Crystal & Space group & Case & Functional & Remark & Result & lab value \\
\hline
Os2YP2 & No. 139 & - & DFT-r2SCAN & without LO-TO splitting & highest Γ-point phonon frequency 448 cm^-1 & - \\
W5AlTa4 & No. 123 & - & PET-OMAD-S (machine-learned potential) & - & ΔE_f -0.02 eV atom⁻¹ & - \\
ordered PdNi2Zn0.5Cd2.5 & No. 139 & - & DFT-PBEsol & - & density of electronic states g(E) within roughly 0.4 eV on either side of the Fermi level 0.419 states/eV per atom; Hill shear modulus 42.51 GPa; modulus of elasticity (Hill average) 115.9 GPa; Γ-point frequency of the computational cell's topmost phonon branch 232.6 cm^-1; formation energy referenced to the P4/mmm phases of PdNi2Zn3 and PdNi2Cd3 10.79 meV atom⁻¹; isotropic Poisson ratio (VRH) 0.363 & - \\
ordered Cd0.8Hg0.2Se0.4Te0.6 & No. 160 & - & Stillinger-Weber (force field) & without LO-TO splitting & highest Γ-point phonon frequency 239 cm^-1 & - \\
ordered KNa0.5Li0.5ZnO2 & No. 8 & - & PBE0-1/3+SOC & - & computed band-gap energy 4.84 eV & - \\
Mg2Cd3HgTe6 & P3m1 & - & mBEEF & - & effective mass of electrons 0.09 m₀ & - \\
ZnSiAs2 & R3m & -1% biaxial strain in the (11-20) plane & SG4 & - & computed band-gap energy 0.00 eV & unstrained ZnSiAs2 (chalcopyrite, I-42d): band gap 1.74 eV (298 K, pseudodirect) \\
PdCo3Ni2 & No. 187 & -1.5% (11-20) biaxial strain, out-of-plane dimension fixed & DFT-r2SCAN & - & mean nearest-neighbour distance 2.440 angstrom; shortest Co–neighbor distance in the first coordination shell 2.423 angstrom; longest Co–X distance (X = first-shell neighbor) 2.615 angstrom & - \\
TiWNbC3 & No. 156 & - & DFT-r2SCAN & - & ΔE_f -0.07 eV atom⁻¹ & - \\
RbAsS2 & No. 9 & - & M06-SX & - & computed smallest direct gap 3.102 eV & - \\
ZnWO4 & P2/c & +1.2% uniaxial strain along [001] & r²SCAN+D3(BJ) & - & ⟨ε_∞⟩ 4.913; directionally averaged long-wavelength refractive index 2.216 & unstrained ZnWO4 (P2/c): refractive index 2.19 (single crystal, at 633 nm) \\
InPCl6 & No. 149 & - & PET-MAD-S 1.6+D3(BJ) (machine-learned potential) & - & V/N 25.1 Å^3/atom & - \\
TiZnN2 & No. 122 & - & DFT (LDA) & doubtful: it includes the strain energy of another functional's geometry & ΔE_f -1.11 eV atom⁻¹ & - \\
ordered GaTe0.5S0.5 & No. 186 & pressure: 3 GPa & DD-r²SCANH & - & computed smallest direct gap 1.590 eV & - \\
MgP4 & No. 14 & - & DFT-r2SCAN & - & ΔE_f -0.40 eV atom⁻¹ & - \\
AlRh2La2Si & No. 99 & - & HISS & - & V/N 22.1 Å^3/atom & - \\
ordered MgVI1.5Br2.5 & No. 8 & - & PET-OMat-S+D3(BJ) (machine-learned potential) & not the ground state & bulk elastic modulus 21 GPa & - \\
zinc-blende ZnSe & No. 216 & pressure: 2 GPa & r²SCAN+D3(BJ) & - & static relative permittivity 8.9 & ZnSe (zincblende, F-43m) at ambient pressure: static permittivity 9.2 \\
scheelite-type LuVO4 & I41/a & - & DFT (LDA) & doubtful: it includes the strain energy of another functional's geometry & ΔE_f -3.33 eV atom⁻¹ & - \\
Zn2HgPI3 & Pm & on the lattice of Zn2HgAsI3 & r²SCAN0 & - & computed band-gap energy 3.42 eV & - \\
RuTi2Zr & No. 99 & - & optPBE-vdW & - & V/N 17.4 Å^3/atom & - \\
Sc2LaH3At6 & No. 8 & - & DFT (LDA) & - & computed smallest direct gap 2.275 eV & - \\
TiHf2Te3H6 & No. 8 & - & DFT-PBEsol & - & V/N 12.8 Å^3/atom & - \\
In2Al2NSb3 & Pmm2 & - & DFT-PBEsol & - & Debye characteristic temperature from elastic data 228.0 K & - \\
chalcopyrite AlCuSe2 & - & uniaxially strained by +1.5% along [110] & PET-OMat-S (machine-learned potential) & - & strain energy E_s 1.145 meV atom⁻¹; uniaxial stress (tension positive) 1.074 GPa & - \\
ordered Ga0.2Al0.8N & No. 71 & - & PET-OMat-S (machine-learned potential) & without LO-TO splitting & highest Γ-point phonon frequency 756 cm^-1 & - \\
D019 YMg3 & - & - & DFT-r2SCAN & - & computed band-gap energy 0.00 eV & - \\
ZnNi2Sc3 & No. 123 & - & N12 & - & density of electronic states g(E) within roughly 0.4 eV on either side of the Fermi level 0.749 states/eV per atom & - \\
Cu2InGaTe4 & I-4 & - & HISS & - & computed smallest direct gap 1.517 eV & Cu2InGaTe4 (alloy, I-42d): band gap 1.27 eV (film, optical absorption) \\
Bi2BeCs4 & No. 166 & - & DFT-r2SCAN & doubtful & ⟨ε_∞⟩ 4.895; directionally averaged long-wavelength refractive index 2.212 & - \\
Cd4HgSe5 & R3m & - & MACE-MPA-0+D3(BJ) (machine-learned potential) & - & lowest zone-center optical phonon frequency (negative if imaginary) 16.85 cm^-1 & - \\
WSeTe & No. 12 & -1% isotropic strain within the (100) plane & r²SCAN+D3(BJ) & - & V/N 23.5 Å^3/atom & - \\